PBEsol predicts that the (100) surface plane of LiFeN (Pmn21, No. 31) (film 7.1 angstroms in thickness) has a near-Fermi-level density of states (DOS, window half-width ≈ 0.2 eV) of 0.429 states/eV per atom, a spin polarization around the Fermi energy of -30.32 % and a maximum atom-resolved spin moment of 2.027 μ_B.
SCAN predicts that HAlSO5 (C2/c, No. 15) has a calculated largest gap near EF of 6.704 eV and a calculated ε(lowest unoccupied) − ε(highest occupied) of 6.704 eV.
MACE-MPA-0 (machine-learned potential) gives Mg9Si5 (P63/m, No. 176) an E_f of -0.05 eV atom⁻¹.
rVV10 gives a two-dimensional (2D) nanosheet of Nb2Mo3S7Se3 (Cm, No. 8) (1-layer-thick film) an E_f of -0.84 eV atom⁻¹.
HSE06 predicts that the point defect Va_N^{0} in ordered Cd0.5Hg0.5C2N2S2 (P1, No. 1) (28-atom host supercell) has a calculated largest gap near EF of 1.442 eV, a calculated ε(lowest unoccupied) − ε(highest occupied) of 1.278 eV, a total spin magnetic moment of the cell of 1 μ_B and a maximum atom-resolved spin moment of 0.290 μ_B. Experiment gives undoped Cd0.5Hg0.5C2N2S2 (I-4) a band gap of 3.27 eV.
r2SCAN-L predicts that L12 Pt3Ag (Pm-3m, No. 221) has a near-Fermi-level density of states (DOS, window half-width ≈ 0.4 eV) of 0.854 states/eV per atom.
HSE06 gives the point defect Va_N^{0} in Ca9Bi3N2 (P-3m1, No. 164) (28-atom supercell, referenced to the pure elements) (remark: doubtful: it includes the strain energy of another functional's geometry) a formation energy of 3.74 eV.
HSE06 predicts that the (101) surface plane of Nb2Co2In (P4/mbm, No. 127) (film 7.0 angstroms in thickness) has a near-Fermi-level density of states (DOS, window half-width ≈ 0.2 eV) of 0.434 states/eV per atom.
r2SCAN+rVV10 gives the (010) surface of NiWO4 (P2/c) (5.6 Å film) (remark: not the ground state; doubtful: it includes the strain energy of another functional's geometry) a surface energy per unit area of 1.23 J m-2.
r2SCAN gives the (010) surface plane of Rh2O3(II)-type In2O3 (film 8.3 angstroms in thickness) an EA of 5.79 eV. In experiments on In2O3 (Ia-3), the electron affinity is 4.5 eV.
PBEsol gives the (100) surface plane of YbFe4Ge2 (P42/mnm, No. 136) (film 3.5 angstroms in thickness) a total magnetic moment per atom of 1.04 μB per atom.
r2SCAN predicts that the (100) surface plane of PtIn5 (I4/mcm, No. 140) (film 3.5 angstroms in thickness) has a surface energy per unit area of 0.64 J m-2.
PBEsol gives the point defect Bi_Sn in U2Ru2Sn (P4/mbm, No. 127) (substituted fraction x = 1/6) a substitution energy E_sub of 0.60 eV.
HSE06 gives Rb4In4PoTe3 (Cm, No. 8) (remark: doubtful: it includes the strain energy of another functional's geometry) an enthalpy of mixing ΔH_mix from the Cmcm end members RbInPo and RbInTe of 1.486 meV atom⁻¹.
PBEsol gives the (001) surface plane of Ca3FeN3 (Cmcm, No. 63) (film 7.4 angstroms in thickness) a total magnetic moment per atom of 0.41 μB per atom.
PET-OMat-S (machine-learned potential) predicts that the (110) surface plane of Co3Zn (P4/mmm, No. 123) (film 7.1 angstroms in thickness) has a surface energy per unit area of 2.05 J m-2.